r2SCAN predicts that the (110) face of cubic MgPdAuZn (F$\bar{4}$3m) (6.6 Å film) has a theoretical band-gap energy of 0.00 eV.
LDA predicts that Au$_\text{Zn}$ (site 2 of 5) in orthorhombic Ca$_{2}$NiZn$_{7}$ (C222) (1 in 21) (remark: doubtful: it includes the strain energy of another functional's geometry) has an energy of substitution of -0.48 eV.
rev-vdW-DF2 gives Pt7SnSb2 (I4/mmm) (remark: doubtful: it includes the strain energy of another functional's geometry) a formation enthalpy of -0.11 eV/atom.
HSEsol gives the (100) face of tetragonal CaCo$_{2}$Si$_{2}$ (I4/mmm) (7.7 Å film) a theoretical band-gap energy of 0.00 eV.
r2SCAN+D4 predicts that monoclinic Mg$_{2}$ZnCd$_{2}$O$_{5}$ (Cm) (remark: doubtful) has a directionally averaged hole effective mass (harmonic mean) of 0.840 m₀.
r2SCAN+D3(BJ)-ATM predicts that Sb$_\text{Ta}$ in monoclinic TaWS$_{3}$Se (Cm) (16.7% Sb) has a near-Fermi-level density of states (DOS, window half-width ≈ 0.4 eV) of 0.292 states/eV per atom.
PBEsol gives V$_\text{P}^{0}$ (site 2 of 2) in orthorhombic Rb$_{2}$P$_{3}$ (Fmmm) (30-atom cell) a M$_{tot}$ per cell of 1 μ_B and a maximum atom-resolved spin moment of 0.181 μ_B.
When GeS (Pnma) is measured, the band gap is 1.6 eV (nanostructure, 60 layers, absorption edge). HSE06 gives a sheet of GeS (P63mc) (3 layers) a theoretical band-gap energy of 0.58 eV.
r2SCAN+D3(BJ) predicts that V$_\text{Se}^{0}$ (site 1 of 4) in monoclinic SnPt$_{2}$S$_{2}$Se$_{4}$ (Cm) (36-atom cell, from the pure elements) has an E$_{f}$ of 2.19 eV.
PBEsol gives the (001) face of tetragonal ordered Mg$_{0.2}$Cd$_{0.8}$O (I4/m) (4.6 Å film) an electron affinity (EA) of 4.53 eV.
HSE06 predicts that Sb substituting for As in La2AsSe (I41/amd) (1 in 8) has a near-Fermi-level density of states (DOS, window half-width ≈ 0.4 eV) of 0.328 states/eV per atom.
r2SCAN+SOC predicts that IrPt8 (I4/mmm) (remark: doubtful: it includes the strain energy of another functional's geometry) has a formation enthalpy of 0.04 eV/atom.
r2SCAN gives Zn$_\text{Al}$ in cubic MnAl$_{12}$ (Im$\bar{3}$) (1 in 24) an energy of substitution of 0.21 eV.
HSE06+BSE gives the (010) face of orthorhombic ordered Mg$_{0.5}$Cd$_{0.5}$O (Pmmn) (4.5 Å film) a lowest direct exciton binding energy of 1.204 eV and an energy of the first bright exciton of 2.154 eV.
HISS predicts that the (010) face of orthorhombic ordered Sn$_{0.25}$Ge$_{0.75}$ (Imm2) (6.8 Å film, hydrogen-capped) has a theoretical band-gap energy of 0.84 eV.
PET-OMat-S (machine-learned potential) gives tetragonal Sc$_{4}$BiTe$_{2}$Se (I4/mmm) a volume of 24.9 Å3/atom.
PET-OMAD-S (machine-learned potential) predicts that CdHg2Se3 (Cc) has a formation enthalpy of -0.32 eV/atom.
r2SCAN gives Au$_\text{Ir}$ (next to 8 Ir and 4 Ru) in tetragonal RuIr$_{3}$ (P4/mmm) (1 in 24) a near-Fermi-level density of states (DOS, window half-width ≈ 0.4 eV) of 0.896 states/eV per atom.
PBEsol gives the (110) face of tetragonal Ga$_{2}$SnTe (I$\bar{4}$2d) (6.5 Å film) a surface energy of 0.50 J/m2.
HISS predicts that the (010) face of monoclinic InGaAlP$_{3}$ (Cc) (5.9 Å film) has a theoretical lowest direct bandgap of 1.740 eV.
MS0 predicts that a two-dimensional (2D) nanosheet of CdI2-type VBr$_{2}$ (P$\bar{3}$m1) (2 layers) (remark: not the ground state) has an electron affinity (EA) of 2.63 eV.
PBEsol predicts that the (10$\bar{1}$0) face of rhombohedral LaScP$_{2}$ (R$\bar{3}$m) (11.5 Å film) has a near-Fermi-level density of states (DOS, window half-width ≈ 0.2 eV) of 0.503 states/eV per atom.
HSE06 predicts that V$_\text{O}^{0}$ (site 1 of 6) in triclinic Sr$_{4}$Hf$_{3}$TiO$_{12}$ (P$\bar{1}$) (40-atom cell) has a theoretical max. energy gap near E$_{F}$ of 3.375 eV and a theoretical E$_{LUMO}$ − E$_{HOMO}$ of 0.784 eV.
r2SCAN+rVV10 gives tetragonal La$_{2}$Ni$_{2}$Ga (P4/mbm) a formation enthalpy of -0.41 eV/atom.
r2SCAN gives the (110) face of monoclinic Nb$_{2}$WMo$_{6}$ (C2/m) (8.4 Å film) a near-Fermi-level density of states (DOS, window half-width ≈ 0.2 eV) of 0.835 states/eV per atom.
HSE06 gives the point defect Te(Se)⁰ (3-fold site) in Ge₃SSeTe (P1) (36-atom supercell) a theoretical max. energy gap near E$_{F}$ of 0.610 eV and a theoretical E$_{LUMO}$ − E$_{HOMO}$ of 0.610 eV.
PET-OMat-S+D3(BJ) (machine-learned potential) gives orthorhombic NaLiAg$_{4}$Cl$_{6}$ (Cmmm) a bulk modulus of 43 GPa.
r2SCAN gives the (001) surface of Co2Ag2Cu (C2/m) (5.5 Å film) a net magnetic moment μ of 0.80 Bohr magnetons per atom.
HISS predicts that tetragonal Zr$_{5}$TaZn$_{4}$ (P4/mmm) has a theoretical band-gap energy of 0.00 eV.
PBEsol predicts that the (110) face of tetragonal Zr$_{2}$TaFe (P4mm) (6.6 Å film) has a near-Fermi-level density of states (DOS, window half-width ≈ 0.2 eV) of 1.056 states/eV per atom and a maximum atom-resolved spin moment of 0.000 μ_B.
HSE06 predicts that the (10$\bar{1}$1) face of rhombohedral Y$_{4}$Rh$_{2}$Au (R$\bar{3}$m) (12.4 Å film) has a near-Fermi-level density of states (DOS, window half-width ≈ 0.2 eV) of 0.625 states/eV per atom.
r2SCAN gives Te substituting for P (6-fold site) in CsRbAuP (Amm2) (1 in 8) a length of lattice vector a of 6.566 Å, a lattice constant b of 10.75 Å, a lattice parameter c of 7.713 Å, a mean dopant–neighbour distance over the 2 closest atoms of 2.687 Å and a relative variation of the volume per atom of 1.893 %.